Computed values

crystal  symmetry  case  theory  remark  result  measured
GaAlSb₂  P3m1  neutral interstitial He atom (Heᵢ), 36-atom simulation cell  B3LYP  -  calculated max. energy gap near EF 1.363 eV; calculated highest occupied to lowest unoccupied eigenvalue gap 1.363 eV  -
half-Heusler VCoSb  -  vanadium-site Mo (Mo_V), site fraction 1/8  vdW-DF-cx  doubtful: it includes the strain energy of another functional's geometry  energy of substitution 1.0 eV  -
Cs₂SnBr₃I₃  Fmm2  -  PET-OMAD-S (machine-learned potential)  -  atomic volume 39 Å3/atom  -
PbSnSSe  R3m  (112̄0)-oriented surface, t_film = 6.4 Å  PBE  -  E_vac − E_CBM 3.9 eV  -
ThNi  -  thin (100)-oriented layer, thickness ≈ 14 Å, La substituted for the outermost Th  LDA  -  density of electronic states g(E) within roughly 0.2 eV on either side of the Fermi level 1.046 states/eV per atom  -
NiPS3  C2/m  neutral S-on-Ni antisite, 30-atom cell  rVV10  -  average outward displacement of the defect's nearest neighbors 0.208 Å; maximum host-atom displacement 0.574 Å  -
MgZn₂S₃  R3m  (112̄0)-oriented surface, t_film = 5.8 Å  HSEsol  -  calculated min. direct gap 4.016 eV  -
Cd₅SeTe₄  R3m  -  bond-order (force field)  without LO-TO splitting  highest Γ-point phonon frequency 208 cm⁻¹  -
NaLiNb₂O₆  R3  neutral Li-site vacancy (V_Li), 40-atom simulation cell  PBEsol  -  net spin magnetic moment per cell 0.971 μ_B; largest local spin magnetic moment μ_spin 0.071 μ_B  -
HfTa2ZrSi4  Pmm2  under +2% of biaxial strain in the (001) plane ({10-10} on the underlying hexagonal axes)  PBE  -  density of electronic states g(E) within roughly 0.4 eV on either side of the Fermi level 0.459 states/eV per atom  -
AgSe  C2/c  (010)-oriented surface, t_film = 4.1 Å  PBE  -  density of states at the Fermi level 1.050 states/eV per atom  -
Ta₂NbN₃  P6̄2m  (101̄0)-oriented surface, t_film = 13.5 Å  SevenNet-0 (machine-learned potential)  -  surface energy γ 1.9 J m⁻²  -
orthorhombic NiGe  -  (001)-oriented surface, t_film = 8.6 Å  PET-MAD-S 1.6 (machine-learned potential)  -  surface energy γ 1.5 J m⁻²  -
cotunnite-type SrH2  Pnma  -  r²SCAN  -  a-axis length 6.349 Å; unit-cell parameter b 3.843 Å; c 7.305 Å; D_calc 3.341 g/cm3; mean nearest-neighbor separation 2.474 Å; shortest interatomic contact 2.419 Å  a = 6.361, b = 3.857, c = 7.303 Å (293 K, diffraction, on the paper's own axes), density 3.269 g/cm³ (orthorhombic)
CrSi  P2₁3  -  PBEsol  -  density of electronic states g(E) within roughly 0.2 eV on either side of the Fermi level 1.048 states/eV per atom  -
YBr  P3̄m1  2D form, 3L  r²SCAN+D3(BJ)  -  energy of cleavage 0.2 J m⁻²  -
MgCdS₂  P3m1  (112̄0)-oriented surface, t_film = 6.1 Å  r²SCAN  -  ionization potential (IP) 6.4 eV  -
InGaP₂  P3m1  neutral P-site vacancy (V_P) (next to 3 Ga and 1 In), 36-atom cell, chemical potentials of the pure elements  PBEsol  doubtful  defect formation enthalpy ΔHf 2.7 eV  -
Ba₃SrMo₄O₁₆  P1  neutral O-site vacancy (V_O) (site 2 of 16), 24-atom cell, chemical potentials of the pure elements  PBE  doubtful: it includes the strain energy of another functional's geometry  defect formation enthalpy ΔHf 5.1 eV  -
TaNb3O8  Cmmm  (010) surface, 3.5 Å film  r²SCAN  -  density of electronic states g(E) within roughly 0.2 eV on either side of the Fermi level 0.531 states/eV per atom  -
2H-TaS₂  P6₃/mmc  2D form, 3L  PBE+D3(BJ)  -  E_vac − EF 5.9 eV  TaS2 (P63/mmc): work function 5.6 eV
A15 Nb3Pb  Pm-3n  Sb substituting for Pb, 1 in 8  MACE-MPA-0 (machine-learned potential)  -  energy of substitution -1.7 eV  -
CuInSnO₄  Imma  -  PBEsol  -  formation energy -1.2 eV per atom  -
argutite (GeO₂)  -  (100)-oriented surface, t_film = 11.1 Å  HSE06@PBE  -  calculated bandgap 3.8 eV  bulk GeO2 (rutile, P42/mnm): band gap 4.68 eV
monoclinic HfO2  P21/c  neutral O vacancy (3-fold site), 24-atom cell, Hf-rich  rVV10  doubtful: it includes the strain energy of another functional's geometry  defect formation enthalpy ΔHf 1.1 eV  -
PbCdTe₂  R3̄m  -  MACE-MPA-0 (machine-learned potential)  -  elastic stiffness c44 18.17 GPa  -
SnSi₂  P3m1  (112̄0)-oriented surface, H-terminated 8.2 Å slab  HSE06@PBE  -  calculated bandgap 1.8 eV  -
Sn4As3  R-3m  (10-11) surface, 3.5 Å film  r²SCAN  -  E_vac − EF 4.5 eV  -
SiP  -  2D form  PBE+D3(BJ)  -  E_vac − E_CBM 3.9 eV  -
β1-NiZn  P4/mmm  (110)-oriented surface, t_film = 5.7 Å  LDA  -  density of electronic states g(E) within roughly 0.2 eV on either side of the Fermi level 0.422 states/eV per atom  -
In2TeSe  P3m1  sheet, 3 layers  SCAN  doubtful  E_vac − E_CBM 4.7 eV  -
vacancy-ordered double perovskite Cs2PbCl6  Fm-3m  (110) surface, 3.8 Å film  MACE-MPA-0 (machine-learned potential)  -  surface energy γ 0.1 J m⁻²  -